{"compound": "Ca2Bi2Se5", "space_group": "P-3m1", "method": "rev-vdW-DF2", "formation energy per atom [eV atom⁻¹]": -1.1}
{"compound": "LaCoAl4", "space_group": "Pmma", "method": "PBEsol", "calculated energy gap [eV]": 0.0}
{"compound": "LaIr3Ge2", "space_group": "P6/mmm", "system": "+3% uniaxial strain along [1-100]", "method": "PBEsol", "unit-cell edge length a [Å]": 5.753, "c-axis lattice parameter [Å]": 3.771, "crystallographic density Dx [g/cm^3]": 13.46, "average nearest-neighbor distance [Å]": 2.627, "shortest center-to-vertex distance in the Ir coordination polyhedron [Å]": 2.494, "longest Ir bond length in the first coordination shell [Å]": 2.876}
{"compound": "3C-SiC", "method": "RPBE", "V/N [A^3/atom]": 11, "lab value": "volume = 10.35 Å³/atom (diffraction)"}
{"compound": "W2Mo2S3Se5", "space_group": "P3m1", "system": "-3% biaxial strain parallel to (0001)", "method": "HSE06@PBE", "calculated energy gap [eV]": 1.1}
{"compound": "SrMnO3", "space_group": "I4/mcm", "method": "RPBE", "maximum atom-resolved spin moment [μ_B]": 2.466, "lab value": "SrMnO3 (Pm-3m): ordered moment = 2.6 μB (for Mn, 77 K, neutron diffraction)"}
{"compound": "In7AlP7As", "space_group": "Pm", "system": "+1% biaxial strain parallel to (001)", "method": "PBEsol", "hole effective mass (harmonic mean over directions) [m_0]": 0.138, "total energy per atom referenced to zero strain [meV per atom]": 2.120, "half-trace of the in-plane stress tensor (compression negative) [GPa]": 1.363}
{"compound": "GaAlO3", "space_group": "R32", "system": "R32 order with 75% unlike pairs", "method": "PBE0@PBE", "calculated energy gap [eV]": 6.6, "lab value": "GaAlO3 (alloy, R-3c): band gap = 6.45 eV (film, XPS energy-loss onset)"}